Simulation summary

Task: estimate the r2SCAN meta-GGA result for LuTiFeCo (F-43m).
Answer: largest atomic moment 1.51 μB, magnetisation 0.00 T and size of the spin polarisation at Fermi level 0.0 %

Task: estimate the DFT (PBEsol) result for CoIr (P4/mmm).
Answer: largest atomic moment 0.85 μB, magnetisation 0.45 T, size of the spin polarisation at Fermi level 12 % and lead of parallel spins over the best other order 9 meV per magnetic atom

Q: What does r2SCAN+U give for Y2FeAlO6 (#14)?
A: The largest atomic moment is 4.00 μB, the magnetisation is 0.00 T and the lead of parallel spins over the best other order is -7.3 meV per magnetic atom.

Q: What does r2SCAN+U give for Cs5Co2O7 (#63)?
A: The largest atomic moment is 2.84 μB, the magnetisation is 0.00 T and the lead of parallel spins over the best other order is -291 meV per magnetic atom.

Q: What does r2SCAN meta-GGA give for BaV6O11 (#194)?
A: The largest atomic moment is 1.38 μB, the magnetisation is 0.60 T, the size of the spin polarisation at Fermi level is 100 % and the lead of parallel spins over the best other order is 21 meV per magnetic atom.

Q: What does r2SCAN+U give for MnCrTcO6 (#102)?
A: The largest atomic moment is 2.64 μB, the magnetisation is 0.00 T and the lead of parallel spins over the best other order is -44 meV per magnetic atom.

Task: estimate the r2SCAN+U result for Fe3TiO5 (#1).
Answer: largest atomic moment 3.50 μB, magnetisation 0.97 T and lead of parallel spins over the best other order -11 meV per magnetic atom

Task: estimate the r2SCAN meta-GGA result for Co3B (I-4).
Answer: largest atomic moment 1.77 μB, magnetisation 1.43 T, size of the spin polarisation at Fermi level 61 % and lead of parallel spins over the best other order 80 meV per magnetic atom
When Co3B (Fe3C type, Pnma) is measured, the saturation moment per atom is 0.84 μB (bulk magnetic measurements). When Co3B (Pnma) is measured, the ordered moment is 1.116 μB (for Co, saturation magnetization).

Q: What does r2SCAN+U give for MnOsO4 (#109)?
A: The largest atomic moment is 3.42 μB, the magnetisation is 0.00 T and the size of the spin polarisation at Fermi level is 0.0 %.

Q: What does r2SCAN+U give for K2MnVCl6 (R-3)?
A: The largest atomic moment is 4.49 μB, the magnetisation is 0.38 T and the lead of parallel spins over the best other order is 2 meV per magnetic atom.

Q: What does r2SCAN meta-GGA give for Li5Mn3P4 (#50)?
A: The largest atomic moment is 3.75 μB, the magnetisation is 0.00 T, the size of the spin polarisation at Fermi level is 0.0 % and the lead of parallel spins over the best other order is -249 meV per magnetic atom.

Q: What does r2SCAN+U give for BeMnCl4 (#63)?
A: The largest atomic moment is 4.47 μB, the magnetisation is 0.00 T and the lead of parallel spins over the best other order is -1.8 meV per magnetic atom.

Q: What does r2SCAN meta-GGA give for CuCr2O4 (I41md)?
A: The largest atomic moment is 2.30 μB and the magnetisation is 0.00 T.
Experimentally, CuCr2O4 (Fddd) has an ordered moment of 2.61 μB (for Cr, 2 K, neutron powder diffraction). Experimentally, CuCr2O4 (spinel) has a saturation moment per atom of 0.103 μB.

Q: What does r2SCAN meta-GGA give for CuNiO2 (#5)?
A: The largest atomic moment is 1.54 μB and the magnetisation is 0.00 T.

Task: estimate the r2SCAN+rVV10 result for cotunnite-type EuCl2.
Answer: largest atomic moment 6.87 μB, magnetisation 1.11 T and lead of parallel spins over the best other order 1 meV per magnetic atom

Q: What does r2SCAN+U give for NaCrPO4 (#84)?
A: The largest atomic moment is 3.00 μB, the magnetisation is 0.00 T and the lead of parallel spins over the best other order is -6.4 meV per magnetic atom.